Formula, Symmetry, Theory, Volume [Å³ per atom], experiment
AcRhSi, "P4/nmm, tetragonal", r²SCAN, 25.0, -
NaCaPdH6, F-43m, r²SCAN, 10.2, -
LaAu2In2, "I4/mmm, tetragonal", GGA-PBEsol, 23.4, -
ZnAu2BrCl3, "Ima2, orthorhombic", r2SCAN+rVV10, 25.9, -
ScPd3H2, "I4/mmm, tetragonal", r²SCAN, 11.4, -
Cs2PdPb6, "P-62m, hexagonal", r2SCAN+rVV10, 38.2, -
Ca3Co4Si4, "I-43m, cubic", r²SCAN, 16.2, -
YB2C2, "Pmmm, orthorhombic", r²SCAN, 10.3, -
Y6TeO12, "R-3, rhombohedral", r²SCAN, 13.6, -
LiAl2Se3Br, "Cm, monoclinic", GGA-PBEsol, 25.2, -
LaY, P63/mmc, r²SCAN, 34.7, -
Y3H2Te3, "R-3m, rhombohedral", r2SCAN+rVV10, 21.9, -
K2OsO2Cl4, "I4/mmm, tetragonal", rev-vdW-DF2, 22.9, volume 23.76 Å³/atom (diffraction)
Cs3Ga8Sn, "I-4m2, tetragonal", r²SCAN, 27.8, -
Tc5SiB2, I4/mcm, GGA-PBEsol, 11.7, -
CsGeClF2, "P21/m, monoclinic", r2SCAN+rVV10, 25.0, -
LiMgPd2Sb2, "I-42d, tetragonal", r²SCAN, 20.2, -
NiGe3P4, "I-42m, tetragonal", r²SCAN, 18.8, -
hafnium silicon telluride (HfSiTe), "P-3m1, trigonal", rev-vdW-DF2, 22.9, HfSiTe (P4/nmm): volume 21.84 Å³/atom (diffraction)
LiBiS2, Fd-3m, HSE, 21.4, -
calcium nitride bromide (Ca2NBr), "R-3m, rhombohedral", r2SCAN+rVV10, 20.1, -
P2S3, C2, r2SCAN+D4, 23.4, -
CsCdSb, "P213, cubic", GGA-PBE, 41.7, -
CaTl5PbH, "P4/nmm, tetragonal", r²SCAN, 27.0, -